Simulation summary

PBEsol predicts that defect chalcopyrite cadmium gallium telluride (I-4, no. 82) has an elastic Debye temperature of 182.7 K.
PBEsol gives WTa2 (P-3m1, no. 164) a volume of 17 Å³ per atom.
LDA gives pyrite-type palladium diantimonide (on the lattice of AuSb2) a density of states within about 0.4 eV of the Fermi level of 0.424 states/eV per atom.
PBEsol gives Y2B (R-3m, no. 166) a volume of 24 Å³ per atom.
WC gives CdPbSe2 (P-4m2, no. 115) a volume of 33 Å³ per atom.
r2SCAN predicts that NaTlS2 (R-3m, no. 166) has a density of 5.456 g/cm³, a mean distance to the nearest neighbour of 2.771 Å, a lattice constant a of 3.922 Å, a lattice constant c of 19.98 Å and a mean distance from the S site to its 6 nearest neighbours of 2.813 Å.
MACE-MPA-0 (machine-learned potential) predicts that RbO (P63/mmc) has a volume of 23 Å³ per atom.
PBE0@PBE gives CuAu-ordered GaP0.5As0.5 (+0.75% biaxial strain in the (001) plane) a theoretical smallest direct gap of 2.475 eV. In experiments on GaP0.5As0.5 (alloy, F-43m), the smallest direct gap is 2.04 eV (polycrystal, 1e+17 carriers per cm³, 300 K, electroreflectance).
PBEsol gives ordered Cd0.5Hg0.5Te (P3m1, no. 156) a shear modulus (Hill average) of 13.39 GPa, a Young's modulus (Hill average) of 36.26 GPa, an elastic constant C11 of 60.38 GPa, an elastic constant C12 of 35.29 GPa, an elastic constant C13 of 27.56 GPa and an elastic constant C33 of 70.92 GPa.
PBE+D3 predicts that 2H-SnS2 (P-3m1) (+1% biaxial strain in the (0001) plane) has a mean electron mass of 0.39 electron masses.
r2SCAN gives Hf2CN (R3m, no. 160) a volume of 15 Å³ per atom.
r2SCAN predicts that YGa2 (P6/mmm, no. 191) (at 4 GPa) has a volume of 20 Å³ per atom. In the lab, YGa2 (P6/mmm) at ambient pressure shows a volume of 21.10 Å³/atom (diffraction).
PBEsol predicts that titanium disulphide (Pbcn, no. 60) has a volume of 18 Å³ per atom. As measured, TiS2 (C2/m) has a volume of 39.12 Å³/atom (diffraction).
r2SCAN predicts that Ta2NbCN2 (P3m1, no. 156) has an energy of formation of -1.0 eV per atom.
WC gives Na4ClF3 (Pm-3m, no. 221) (remark: doubtful: it includes the strain energy of another functional's geometry) an energy of mixing from NaCl and NaF in the Fm-3m structure of 117.1 meV/atom.
PBEsol predicts that rhombohedral potassium metaniobate (remark: without LO-TO splitting) has a top optical phonon of 568 cm⁻¹. As measured, it has a highest zone-centre phonon of 600 cm⁻¹ (A1(TO) frequency).